DFT results

BiMnS2Br (space group C2/m, No. 12), T = 300 K by r2SCAN => grain-interior phonon thermal conductivity parallel to a at 100 nm grain size 0.66 W/m·K, lattice thermal conductivity along the b axis within a single 100 nm grain 1.5 W/m·K, intragranular κ_lat along the c axis (grain size 100 nm) 0.65 W/m·K
Zr2SeS3 (space group Pmn21, No. 31) by r2SCAN+rVV10 (remark: without LO-TO splitting) => highest Γ-point phonon frequency 339 cm^-1
magnesium zinc sulfide (MgZnS2) (space group P-4m2, No. 115), T = 300 K by r2SCAN => cutoff frequency for 50% of the phonon heat transport 57 cm^-1, cutoff frequency for 90% of the phonon heat transport 138 cm^-1
SrCaMgSbP (space group Cmc21, No. 36) by r2SCAN+rVV10 and r2SCAN (remark: signs depend on the cell's orientation) => piezoelectric strain coefficient d15 -0.7 pC/N, piezoelectric strain coefficient d24 16.7 pC/N, piezoelectric strain coefficient d31 -4.8 pC/N, piezoelectric strain coefficient d32 13.2 pC/N, piezoelectric strain coefficient d33 -5.0 pC/N
ZrP2S6 (space group P42/m, No. 84), electrons by r2SCAN+SOC => thermopower S with 1e+18 carriers/cm³ at 300 K -472 μV K⁻¹, thermopower S with 1e+19 carriers/cm³ at 300 K -277 μV K⁻¹, thermopower S with 1e+20 carriers/cm³ at 300 K -111 μV K⁻¹, thermopower S with 1e+21 carriers/cm³ at 300 K -48 μV K⁻¹
CdMoTeO6 (space group P-421m, No. 113) by r2SCAN and r2SCAN+rVV10 => high-frequency dielectric constant 4.52, ionic contribution to the dielectric constant 18.5, n 2.13, birefringence Δn 0.224, normal-incidence reflectance below the band gap 0.130, electronic contribution to the polarizability 16.0 Å³ per formula unit; vs observed: size of the birefringence 0.2868 (at 514 nm, optically negative, ordinary less extraordinary index)
Sr2ScRuO6 (space group C2/m) by r2SCAN and HSE06 => largest ωLO among the polar modes 782 cm^-1
gold scandium sulfide (AuScS2) (space group R-3m, No. 166), T = 300 K by r2SCAN => frequency at which the normalised accumulated lattice thermal conductivity for 100 nm crystallites reaches 50% 71 cm^-1, frequency at which the normalised accumulated lattice thermal conductivity for 100 nm crystallites reaches 90% 204 cm^-1
Ag2AlBSe4 (space group I-4), electrons by r2SCAN+SOC => maximum S²σ/τ at 300 K 1.6 ×10¹⁰ W/(m K² s), maximum S²σ/τ at 600 K 4.3 ×10¹⁰ W/(m K² s), maximum S²σ/τ at 900 K 8.5 ×10¹⁰ W/(m K² s)
barium copper oxide (BaCu2O4) (space group I41/a, No. 88), electrons by HSE06+SOC (remark: The electrons are so heavy that they may hop rather than move in bands, which the calculation assumes) => maximum S²σ/τ at 300 K 13 ×10¹⁰ W/(m K² s), maximum S²σ/τ at 600 K 16 ×10¹⁰ W/(m K² s), maximum S²σ/τ at 900 K 19 ×10¹⁰ W/(m K² s)
rubidium manganese fluoride (RbMnF4) (space group P21/c, No. 14), T = 300 K by r2SCAN+U => lattice thermal conductivity κL in the a direction 0.73 W/m·K, lattice thermal conductivity along the b axis 1.1 W/m·K, lattice part of the thermal conductivity along c 1.3 W/m·K
Al5C3N (space group P63/mmc, No. 194), T = 600 K by r2SCAN => percentage ratio of third-order to harmonic forces under classical thermal sampling 17, percentage of the inverse lifetime of heat-carrying phonons due to four-phonon collisions 8, percentage contribution of tunneling to thermal conductivity 11